| Compound | Symmetry | System | Method | Remark | Result | expt. |
|---|---|---|---|---|---|---|
| W2S3 | P21/m | - | MVS | - | density of states within about 0.2 eV of the Fermi level 0.269 states/eV per atom | - |
| FeRhPdMn | I-4m2 | - | DFT (r2SCAN) | doubtful: it relaxed to a cell whose proportions differ from the given one's by over 8% | calculated band gap 0.00 eV | - |
| Mg2SbAs3 | Cmc21 | at 1 GPa | DFT-PBEsol | - | hole mass (harmonic mean over directions) 0.262 m_e | - |
| Pd5ZnAl2 | Cmmm | - | r2SCAN+rVV10 | doubtful: it includes the strain energy of another functional's geometry | formation energy -0.74 eV per atom | - |
| VHfS4 | I-4 | spins alternating (001) planes | DFT-PBEsol | - | largest spin moment on one atom 0.805 μB; energy relative to the ferromagnetic start 9.35 meV per V atom | - |
| C6H8N2O2Se | P21/c | lattice parameters set to C6H8N2O2S values | HSE06+D3(BJ) | - | calculated smallest direct gap 3.781 eV | - |
| Rb2LiAsF6 | Fm-3m | - | r2SCAN+D3(BJ) | - | volume 14.4 Å³ per atom | - |
| TaWGe | P-62m | - | PET-OMat-S (machine-learned potential) | - | formation energy -0.12 eV per atom | - |
| Al4Ni3Ag | P-4m2 | - | hybrid DFT (HSE06) | - | calculated band gap 0.00 eV | - |
| monobasic potassium phosphate (KH2PO4) | Fdd2 | - | hybrid DFT (HSE06) | - | formation energy -1.96 eV per atom | KH2PO4 (I-42d): formation enthalpy = -362.7 kcal/mol (298 K, relative to white phosphorus) |
| CuSnO2 | C2/m | under biaxial strain of -3% in the (010) plane | r2SCAN+D3(BJ) | - | volume 15.6 Å³ per atom | - |
| chalcopyrite-type CuPN2 | - | - | DFT (r2SCAN) | - | lattice constant a 4.460 Å; lattice constant c 7.671 Å; density 5.334 g/cm³; mean distance to the nearest neighbour 1.757 Å | a = 4.503, c = 7.616 Å (powder X-ray diffraction) |
| Al2TaC2 | Immm | - | DFT-PBEsol | - | lowest optical phonon at the zone centre (negative if imaginary) 124.5 cm⁻¹ | - |
| Pb2Zn2SeTe3 | Pmm2 | - | DFT (r2SCAN) | - | density 7.476 g/cm³; mean distance to the nearest neighbour 2.860 Å; lattice constant a 4.167 Å; lattice constant b 6.206 Å; lattice constant c 8.649 Å; mean distance from the Zn site to its 6 nearest neighbours 2.912 Å | - |
| InGa6N7 | R3m | - | PET-OMat-S (machine-learned potential) | - | volume 12.3 Å³ per atom | - |
| Hf2VIn | P4/mmm | under biaxial strain of -0.5% in the (001) plane | DFT (r2SCAN) | - | calculated band gap 0.00 eV | - |